{"formula": "ZnCdMg2O4", "sg": "P4mm", "xc": "DFT-PBEsol", "cell volume per atom [Å^3/atom]": 10.6}
{"formula": "shirokshinite (Mg2NaKSi4O10F2)", "xc": "SevenNet-l3i5 (machine-learned potential)", "cell volume per atom [Å^3/atom]": 12.7, "experimental value": "volume 12.02 Å³/atom (diffraction)"}
{"formula": "thortveitite (scandium disilicate)", "sg": "C2/m", "case": "P = 12 GPa", "xc": "PET-MAD-S 1.6+D3(BJ) (machine-learned potential)", "cell volume per atom [Å^3/atom]": 10.7, "experimental value": "Sc2Si2O7 (C2/m) at ambient pressure: volume 11.47 Å³/atom (diffraction)"}
{"formula": "nitrogen dioxide", "sg": "P-1", "case": "P = 8 GPa", "xc": "r2SCAN+D3(BJ)", "cell volume per atom [Å^3/atom]": 9.8, "experimental value": "NO2 (P21/c) at ambient pressure: volume 13.54 Å³/atom (228 K, diffraction)"}
{"formula": "GaIn2ScN4", "sg": "C2/m", "case": "+1.5% (010) biaxial strain", "xc": "DFT (r2SCAN)", "cell volume per atom [Å^3/atom]": 11.8}
{"formula": "YCo2SiP", "sg": "I4mm", "xc": "mBEEF", "cell volume per atom [Å^3/atom]": 13.9}
{"formula": "Al3NAs2", "sg": "I-4m2", "case": "uniaxial strain ε = -1.5% along [110]", "xc": "DFT (r2SCAN)", "cell volume per atom [Å^3/atom]": 17.6}
{"formula": "Sn2MgBeSb4", "sg": "I-42m", "xc": "SCAN", "cell volume per atom [Å^3/atom]": 31.1}